{"compound": "full-Heusler Ru₂MnGe", "method": "r2SCAN+rVV10", "atomic volume [Å³ per atom]": 13.2}
{"compound": "B1 Bi3 O9 Te1", "space_group": "P6₃", "method": "rVV10", "atomic volume [Å³ per atom]": 14.4, "experimental value": "volume = 13.97 Å³/atom (293 K, diffraction)"}
{"compound": "skutterudite CeOs₄P₁₂", "method": "revPBE", "atomic volume [Å³ per atom]": 15.9}
{"compound": "Au2 Ti1", "space_group": "I4/mmm", "method": "r2SCAN0", "atomic volume [Å³ per atom]": 17.0, "experimental value": "volume = 16.74 Å³/atom (diffraction)"}